Computed values

r²SCAN+rVV10 predicts that the bismuth indium telluride BiInTe₂ (space group R3̄m) has a bulk elastic modulus of 37 GPa.
r2SCAN predicts that NiFeVO5 (space group C2/c) has a maximum magnetic moment on an individual atom of 3.80 μ_B, a net magnetization of 0.00 T and an energy gain of the FM state over the most stable alternative spin configuration of -122 meV per magnetic atom.
a learned potential, which relaxed it where DFT didn't predicts that CuSiO₂F₂ (space group Cmcm) has a V (MLIP-relaxed) of 11.79 A^3/atom, a MLIP formation energy of the MLIP-relaxed structure of -2.507 eV/atom and a ΔE_hull from MLFF-only structural relaxation of 8 meV atom⁻¹.
PBEsol+U+V (U and V by linear response) predicts that the vanadium oxide V₃O₄ (space group I4₁md) (element: V) has a maximum local magnetic moment (PBEsol+U+V) of 1.89 μ_B.
r2SCAN gives ZrTi2 (space group P6/mmm) a density of 5.35 g cm⁻³, a cohesive energy per atom of 4.98 eV/atom and a DOS at the Fermi level of 0.93 per eV per atom.
RPBE against the same mixture predicts that Li₁₀Cu₂BN₅ (space group R3̄m) (compare: mixture) has an energy above the competing-phase mixture (RPBE) of 47 meV atom⁻¹.
PBEsol, at 300 K with vibrations gives KGaTeO₅ (space group P1̄) a V(300 K) from PBEsol including phonons of 15.29 A^3/atom.
DD-r²SCANH with spin-orbit coupling predicts that the rubidium potassium aluminum fluoride Rb₂KAlF₆ (space group Fm3̄m) has a difference between the lowest direct and fundamental band gaps (E_dir − E_g) in DD-r2SCANH of 0.00 eV.
r²SCAN+rVV10 gives the barium copper scandium selenide BaCuScSe₃ (space group Cmcm) a density of 5.63 g cm⁻³, an energy above the lowest-energy combination of other phases of -57 meV atom⁻¹ and a cohesive energy per atom of 4.86 eV/atom.
r2SCAN gives FeRuO₃F₂ (space group P1̄) a density of 5.26 g cm⁻³ and a cohesive energy per atom of 4.70 eV/atom.
r2SCAN predicts that the barium platinum hydride BaPtH₆ (space group R3̄m) has a computed bandgap of 3.19 eV.
r2SCAN gives the Au-Cd compound AuCd (space group P3̄1m) a volume per atom of 19.9 A^3/atom. Experiment gives AuCd (Pm-3m) a volume of 18.30 Å³/atom (diffraction).
r2SCAN gives the potassium copper tin antimonide K₅Cu₄Sn₄Sb₆ (space group R3̄m) (non-spin-polarized) an E_f of -0.33 eV/atom.
r²SCAN+U gives MnFeO(PO₄) (space group C2/c) an E_f of -2.19 eV/atom.
r2SCAN gives KHgF2 (space group I4/mmm) an E_f of -2.02 eV/atom.
PBE predicts that BaHF₃ (space group Pna2₁) has a volume per atom of 16.6 A^3/atom.